First-principles data

According to HSE06@PBE, ordered Hf0.5Zr0.5O2 [I-4m2, #119] has a theoretical band gap of 6.0 eV.
According to PBE+D3(BJ), bismuth telluride chloride (BiTeCl) [P6_3mc, #186] ((0001) in-plane biaxial strain of -0.8%) (remark: without LO-TO splitting) has a highest zone-center phonon frequency of 197 cm⁻¹.
According to PBE+U, Sr3VMn2O9 [R-3m] has a largest spin moment on one atom of 3.510 μB.
At the PBE+D3(BJ) level, CuTe2Br [P2_1/c, #14] (at the lattice parameters of CuTe2I) shows a mean electron effective mass of 0.64 electron masses.
At the PBE level, Zr3C2 [P6_3/mmc, #194] (external pressure of 2 GPa) shows a theoretical band gap of 0.0 eV.
At the SevenNet-0 (machine-learned potential) level, In4CdAs4S [R3m, #160] ((10-10) in-plane biaxial strain of +1.5%) shows a volume of 29 Å³ per atom.
According to PBEsol, Li2Na2OTe [R-3m, #166] (remark: without LO-TO splitting) has a highest zone-center phonon frequency of 440 cm⁻¹.
According to PBEsol, Re4As6S3 [R3m, #160] ([11-20] axis strained uniaxially by -2%) has a lattice constant a of 6.962 Å, a lattice constant c of 17.21 Å, a density of 9.017 g/cm³, a mean distance to the nearest neighbour of 2.378 Å, a shortest distance from S to its first shell of neighbours of 2.316 Å and a longest distance from S to its first shell of neighbours of 2.332 Å.
According to PBEsol, ordered Cd0.5Zn0.5Se0.5Te0.25S0.25 [P3m1, #156] has a density of 5.446 g/cm³, a mean distance to the nearest neighbour of 2.489 Å, a lattice constant a of 4.147 Å, a lattice constant c of 13.78 Å and a mean distance from the Cd site to its 4 nearest neighbours of 2.628 Å.
At the PBE level, Mn2ZnTe4 [Fd-3m, #227] ((110) in-plane biaxial strain of +0.8%) shows a volume of 27 Å³ per atom.
At the PBEsol level, rutile NbO2 [P42/mnm] shows a density of states within about 0.2 eV of the Fermi level of 0.497 states/eV per atom, a shear modulus (Hill average) of 99.94 GPa, a Young's modulus (Hill average) of 265.1 GPa, an elastic constant C11 of 339.2 GPa, an elastic constant C12 of 257.7 GPa and an elastic constant C13 of 182.0 GPa. In the lab, NbO2 (tetragonal, I41/a) shows a shear modulus of 97.7 GPa (298 K, Hill average from single-crystal constants, ultrasonic pulse).
According to PBE, hexagonal pentatantalum trisilicide ((0001) in-plane biaxial strain of +1%) has a volume of 16 Å³ per atom. Measurements on unstrained Ta5Si3 (I4/mcm) find a volume of 15.76 Å³/atom (diffraction).